First-principles data

crystal; space group; functional; remark; formation energy [eV per atom]; measured
ScGe2BiSe5; R3m; rev-vdW-DF2; -; -0.66; -
HgBeP; P6_3/mmc; MACE-MPA-0 (machine-learned potential); -; 0.11; -
zinc-blende ZnS; F-43m; DFT-PBEsol; -; -0.82; formation enthalpy = -206.1 kJ/mol, or -1.068 eV/atom
VAgCd2; P4/mmm; DFT-PBEsol; -; 0.22; -
Ba4Al6O12Te; I-43m; rMS-RPBEl; doubtful: it includes the strain energy of another functional's geometry; -2.89; -
Rh2CoBi; I4/mmm; hybrid DFT (HSE06); doubtful: it relaxed to a cell whose proportions differ from the given one's by over 8%; -0.32; -
YPd2Zn; P6_3/mmc; WC; doubtful: it includes the strain energy of another functional's geometry; -0.79; -
InGeSb; Cm; DFT-PBEsol; -; 0.08; -
HfVS2Se2; P-3m1; hybrid DFT (HSE06); doubtful: it includes the strain energy of another functional's geometry; -1.28; -
RuPtRhAl; F-43m; RPA@r2SCAN; doubtful: it includes the strain energy of another functional's geometry; -0.25; -
TlGaSeTe; P-6m2; rev-vdW-DF2; -; -0.20; -
Zn2Ge2Sb3P; C2; hybrid DFT (HSE06); doubtful: it includes the strain energy of another functional's geometry; -0.09; -
Au4GeSb3; Pm-3m; hybrid DFT (HSE06); -; 0.06; -
Se2F; C2/m; rev-vdW-DF2; -; -0.60; -
AlGaSnBi2; P4/nmm; PBEsol+D3(BJ); doubtful: it includes the strain energy of another functional's geometry; 0.11; -
ordered Cd0.25Hg0.25Zn0.5Te; Pm; PET-OMat-S (machine-learned potential); -; -0.37; -